Calculated properties

At the r2SCAN+rVV10 level, Cr2RuS5 (Pmn21) (remark: the magnetic order is undecided) shows a maximum magnetic moment on an individual atom of 2.71 μB, a saturation magnetization of 0.14 T, a spin polarization ratio at the Fermi energy (absolute value) of 38 % and an E(lowest non-FM order) − E(FM) of -21.8 meV per magnetic atom.

According to DFT (r2SCAN), tetragonal Li3Mn4CuP4 (P4/nmm, No. 129) has a maximum magnetic moment on an individual atom of 3.80 μB, a saturation magnetization of 0.00 T and an E(lowest non-FM order) − E(FM) of -508 meV per magnetic atom.

At the r2SCAN+U level, triclinic TiTaO3 (P1, No. 1) shows a maximum magnetic moment on an individual atom of 0.87 μB, a saturation magnetization of 0.01 T and a spin polarization ratio at the Fermi energy (absolute value) of 10 %.

According to DFT (r2SCAN), tetragonal BaAg4O3 (I-4, No. 82) has a net spin moment of 0.00 μ_B/atom.

According to DFT (r2SCAN), monoclinic PdNbO4 (Pc, No. 7) has a cell volume per atom of 11.5 A^3/atom.

According to r2SCAN+rVV10, tetragonal Co2NiP (I-4, No. 82) (remark: the magnetic order is undecided) has a net spin moment of 0.28 μ_B/atom.

According to DFT (r2SCAN), Ca2TaTe4 (Immm) has a mass density of 5.38 g/cm^3, an energy relative to the most stable decomposition products of 156 meV atom⁻¹, a cohesion energy of 4.15 eV per atom and a DOS(E_F) of 0.08 per eV per atom.

At the DFT (r2SCAN) level, tetragonal W7Ge3 (P4/nmm, No. 129) shows a net spin moment of 0.00 μ_B/atom.

At the DFT (r2SCAN) level, orthorhombic Cu2PtSi (Pnma, No. 62) shows a mass density of 10.97 g/cm^3, an energy relative to the most stable decomposition products of 98 meV atom⁻¹, a cohesion energy of 4.78 eV per atom and a DOS(E_F) of 0.32 per eV per atom.

At the r2SCAN+U level, monoclinic Ba2MnF7 (P2_1/c, No. 14) shows a mass density of 4.37 g/cm^3 and an energy relative to the most stable decomposition products of 52 meV atom⁻¹.

According to DFT (r2SCAN), tetragonal Fe9ZnAl17 (I4mm, No. 107) has a bulk elastic modulus of 123 GPa.

According to DFT (r2SCAN), orthorhombic Sr2ZrO4 (Pbca, No. 61) has a net spin moment of 0.00 μ_B/atom.

At the DFT (r2SCAN) level, the (101) surface of ZrFeCo4Al2 (I41/amd) shows an E_surf of 2.45 J m-2.

At the DFT (r2SCAN) level, AlWN3 (R-3) shows a bulk elastic modulus of 249 GPa.

According to r2SCAN+rVV10, cubic Rb2NaScBr6 (Fm-3m, No. 225) has a bulk elastic modulus of 22 GPa.

At the r2SCAN+rVV10 level, Ta2SiO7 (P-1) shows a cell volume per atom of 12.6 A^3/atom.

Experimentally, Ga (Cmcm) has a volume of 18.63 Å³/atom (220 K, diffraction). According to DFT (r2SCAN), gallium-III (treated as non-magnetic) has a cell volume per atom of 17.8 A^3/atom.

According to hybrid DFT (HSE06), Hg2ZnSe2I2 (C2) has a calculated smallest valence-to-conduction band separation at the same k-point of 2.08 eV and a calculated band gap including spin-orbit coupling of 1.95 eV.

According to r2SCAN+U, tetragonal molybdenum monoxide (P-4m2, No. 115) has a mass density of 7.30 g/cm^3, an energy relative to the most stable decomposition products of 426 meV atom⁻¹ and a DOS(E_F) of 0.27 per eV per atom.

According to DFT (r2SCAN), monoclinic Li3Te2 (C2, No. 5) has a cell volume per atom of 24.5 A^3/atom.

At the the RPA on formation and cohesion (on r2SCAN's orbitals) level, orthorhombic Co2IrB (Pnma, No. 62) (remark: from ferromagnetic hcp Co) shows an energy of formation from the elements within the RPA of -0.09 eV per atom.

At the DFT (r2SCAN) level, monoclinic Co6Ni4Pd3Cu11 (P2/m, No. 10) (remark: the magnetic order is undecided) shows a net spin moment of 0.58 μ_B/atom.

According to DFT (r2SCAN), hexagonal Mn4AsPo3 (P-6m2, No. 187) has a magnetisation μ_0M computed with the r²SCAN functional of 0.00 T.

According to DFT (r2SCAN), triclinic K3MnGa2O6(OH)4 (P1, No. 1) has a cell volume per atom of 14.5 A^3/atom.

According to HSE06+D3, FeReF7 (P-1) has a maximum magnetic moment on an individual atom of 4.09 μB, a saturation magnetization of 0.00 T and an E(lowest non-FM order) − E(FM) of -92 meV per magnetic atom.

According to DFT (r2SCAN), monoclinic FeCuC (P2_1/m, No. 11) has a maximum magnetic moment on an individual atom of 2.82 μB and a spin polarization ratio at the Fermi energy (absolute value) of 48 %.

At the r2SCANh level, monoclinic GaAlS3 (Cc, No. 9) shows a calculated VBM–CBM gap of 3.43 eV.

According to DFT (r2SCAN), rhombohedral YGaO2 (R-3m, No. 166) has a ΔH_f of -2.76 eV per atom.

According to r2SCAN+U, CrMo2O6 (P42/mnm) has a ΔH_f of -2.12 eV per atom.

According to r2SCAN+rVV10, orthorhombic GeS4 (Fdd2, No. 43) has a cell volume per atom of 27.9 A^3/atom.

At the DFT (r2SCAN) level, trigonal Au2Ga2SiO4 (P3, No. 143) shows a ΔH_f of -1.72 eV per atom.

At the DFT (r2SCAN) level, trigonal Cr2CoGa (P3m1, No. 156) shows a net spin moment of 0.07 μ_B/atom.